Ge1 La1 O6 Sb1 [P312, no. 149]; DFT (r2SCAN); electronic permittivity by r2SCAN 3.69
Li2 Mg3 Si2 [R3m, no. 160]; DFT (r2SCAN); density 1.86 g/cm³; energy above competing phases 11 meV/atom; cohesive energy 2.75 eV/atom
Ba1 In2 Pb6 [Immm, no. 71]; DFT (r2SCAN); volume 32 Å³/atom
Cu3 Ti1 Zn1 [Cmcm, no. 63]; DFT (r2SCAN); bulk modulus 148 GPa
Ir3 Mg13 [R-3c, no. 167]; DFT (r2SCAN); shear modulus 29 GPa; Young's modulus 75 GPa
wolframite-type ScTaO4 [P2/c]; Boltzmann equation in the hybrid HSE06; share of the lattice thermal conductivity that is tunnelling between modes at 300 K by the Boltzmann equation in HSE06 4.02 %; ratio of the best direction's lattice thermal conductivity to the worst's at 300 K by the Boltzmann equation in HSE06 1.72; lattice thermal conductivity in HSE06 at 300 K in the worst direction 7.02 W/(m K); mean width of the phonons, as a share of their frequency, at 300 K by the Boltzmann equation in HSE06 1.55 %; mean lattice thermal conductivity at 300 K by the Boltzmann equation in HSE06 9.67 W/(m K)
Sr-åkermanite (Sr<sub>2</sub>MgSi<sub>2</sub>O<sub>7</sub>) [P-42<sub>1</sub>m, no. 113]; DFT (r2SCAN); volume 14 Å³/atom [experiment: volume 13.81 Å³/atom (293 K, diffraction)]
Ta8Mn [I4/mmm]; r²SCAN, from the optical spectrum; plasma energy of the free electrons 5.81 eV
Ge2 Rh2 Sr1 [I4/mmm, no. 139], (103) surface; DFT (r2SCAN); work function 3.8 eV
Ba3SrCa2W2O12 [P1]; r²SCAN+rVV10; density 6.55 g/cm³; energy above competing phases 9 meV/atom; cohesive energy 6.31 eV/atom
As4 Ga4 S1 Zn1 [R3m, no. 160]; hybrid DFT (HSE06); least vertical distance from the electrons' band to the next, near its edge, in HSE06, up to 5 eV 0.18 eV
In2 Sr3 [I4/mmm, no. 139]; r²SCAN+rVV10, for the best-conducting or the mean polarisation; energy of the lowest plasmon for the best-conducting or the mean polarisation 9.67 eV
F6 Ni1 Pb1 [R-3, no. 148]; r²SCAN+U; magnetic moment 0.0 μB/atom
As1 Cl2 F1 [Pnma, no. 62]; DFT (r2SCAN); formation energy -1.3 eV/atom
Ga1 Mn3 Pt12 [P4/mmm, no. 123]; DFT (r2SCAN); shear modulus 85 GPa; Young's modulus 228 GPa
Ca1 Si1 Sr1 [Pnma, no. 62]; DFT (r2SCAN); formation energy -0.5 eV/atom
As1 Mn1 Na1 [P4/nmm, no. 129]; DFT (r2SCAN); shear modulus 28 GPa; Young's modulus 69 GPa
Mn1 O6 Sn2 [Pbcn, no. 60]; DFT (r2SCAN); density 6.58 g/cm³; energy above competing phases 45 meV/atom; cohesive energy 4.82 eV/atom
antifluorite Sr<sub>2</sub>Si; DFT (r2SCAN); formation energy -0.5 eV/atom [experiment: Sr2Si (Pnma): formation enthalpy -119.1 kJ/mol (powder, 298 K, Knudsen effusion mass spectrometry and weight loss)]
Ti2CoAl8 [P4/mmm]; DFT (r2SCAN); magnetic moment 0.0 μB/atom
MgBe2Se3 [Cmc21], temperature: 300, grain: 20; Boltzmann equation in r²SCAN; mean lattice thermal conductivity at 300 K by the Boltzmann equation in r2SCAN 20.24 W/(m K); lattice thermal conductivity in its worst direction at 300 K by the Boltzmann equation in r2SCAN 18.48 W/(m K); ratio of the best direction's lattice thermal conductivity to the worst's at 300 K by the Boltzmann equation in r2SCAN 1.15; mean width of the phonons, as a share of their frequency, at 300 K by the Boltzmann equation in r2SCAN 0.60 %; share of the lattice thermal conductivity that is tunnelling between modes at 300 K by the Boltzmann equation in r2SCAN 0.65 %; mean lattice thermal conductivity in r2SCAN at 300 K in grains of 20 nm 4.11 W/(m K)
BeGeAs2 [I-42d]; hybrid DFT (HSE06); static dielectric constant 12
chalcopyrite CuGaTe<sub>2</sub>; strained cells' stresses (r²SCAN); longitudinal modulus, as AMSET was given it 92 GPa
Ir2 P1 Y1 [I4<sub>1</sub>/amd, no. 141], gap: HSE06, wavelength: 365, period: 100, width: 30, height: 150; an index that was given by hand (remark: with an index that was given by hand); wire-grid extinction ratio at 365 nm 33.1 dB; wire-grid transmittance at 365 nm 65 %; film's refractive index n at 365 nm 2.83; film's extinction coefficient k at 365 nm 2.65